Computed values

## monoclinic Cs₈Au₃Br₄ (space group C2/m)
r2SCAN+rVV10 results
volume: 49.9 Å³/atom

## monoclinic Cs₆I₂Br₃ (space group C2/m)
r2SCAN+rVV10 results
volume: 55.7 Å³/atom

## rhombohedral Ba₂MgAg (space group R3m)
r2SCAN+rVV10 results
volume: 43.0 Å³/atom

## trigonal RbLiBiF₆ (space group P-31c)
DFT-r2SCAN results
volume: 18.1 Å³/atom

## LaTaN3 (space group C2/m)
DFT-r2SCAN results
volume: 16.1 Å³/atom

## orthorhombic FrMn(O₂)Cl₃ (space group Pcca)
r2SCAN+U+rVV10 results
volume: 26.3 Å³/atom

## orthorhombic SrLaGa (space group Cmcm)
DFT-r2SCAN results
volume: 37.0 Å³/atom

## rhombohedral Ba₇Al₁₀ (space group R-3m)
DFT-r2SCAN results
volume: 30.8 Å³/atom

## rhombohedral YCl (space group R-3m)
r2SCAN+rVV10 results
volume: 27.5 Å³/atom

## CrNi4 (space group Immm)
DFT-r2SCAN results
volume: 11.0 Å³/atom

## rhombohedral Sr₃Mg₂ (space group R-3c)
DFT-r2SCAN results
volume: 41.3 Å³/atom

## monoclinic CuO (space group C2/c)
B3LYP results
volume: 11.2 Å³/atom
experiment: volume 10.13 Å³/atom (diffraction)

## rhombohedral La₇ReCl₁₂ (space group R-3)
r2SCAN+rVV10 results
volume: 32.9 Å³/atom

## La4Mg3Al (space group P4/mmm)
DFT-r2SCAN results
volume: 30.5 Å³/atom

## Sr8MgAl2 (space group Immm)
DFT-r2SCAN results
volume: 40.9 Å³/atom

## Sr5BiP2 (space group I4/mcm)
r2SCAN+rVV10 results
volume: 32.5 Å³/atom

## Ba2N (space group C2/m)
r2SCAN+rVV10 results
volume: 34.2 Å³/atom
experiment: Ba2N (R-3m): volume 35.03 Å³/atom (293 K, diffraction)

## rhombohedral BiSbTeSe₂ (space group R3m)
PBE0 results
volume: 31.4 Å³/atom

## tetragonal LaY₂MgC (space group P4/mmm)
DFT-r2SCAN results
volume: 26.6 Å³/atom

## orthorhombic Sr₄AsSe₂ (space group Cmcm)
r2SCAN+rVV10 results
volume: 32.9 Å³/atom

## pyrochlore Cd₂Re₂O₇
DFT-PBEsol results
volume: 12.2 Å³/atom
experiment: volume 12.13 Å³/atom (diffraction)

## monoclinic HoVO₃ (space group P2₁/c)
r2SCAN+U results
volume: 11.1 Å³/atom
experiment: HoVO3 (Pnma): volume 11.35 Å³/atom (diffraction)

## α-Li₂IrO₃ (space group C2/m)
MS2 results
volume: 8.8 Å³/atom

## monoclinic PbAu₃O₆ (space group C2/m)
DFT-r2SCAN results
volume: 14.7 Å³/atom